First-principles data

With r2SCAN, we obtain for Zn$_4$Si$_2$O$_7$(OH)$_2$·H$_2$O (Imm2) an energy of formation of -1.88 eV/atom. Experimentally, Zn4Si2O7(OH)2·H2O (Imm2) has a formation enthalpy of -3865 kJ/mol for Zn4Si2H4O10 (298.15 K, melt solution calorimetry). With r2SCAN, we obtain for chalcopyrite-ordered Ga$_2$SbAs an energy of formation of -0.33 eV/atom. With HSE06, we obtain for manganese tellurite (MnTeO$_3$) (Pnma) an energy of formation of -1.37 eV/atom. With r2SCAN, we obtain for Ti5Ga3 (I4/mcm) an energy of formation of -0.46 eV/atom. With r2SCAN, we obtain for ScIr$_3$B$_2$ (P6/mmm) an energy of formation of -0.69 eV/atom. Calculations on CuBeGaSe$_3$ (Cm) with r2SCAN yield an energy of formation of -0.67 eV/atom. Calculations on AlGeTe (R-3m) with r2SCAN+rVV10 yield an energy of formation of -0.33 eV/atom. With r2SCAN+rVV10, we obtain for MnC4N4H20Te2 (C2/c) an energy of formation of -0.25 eV/atom.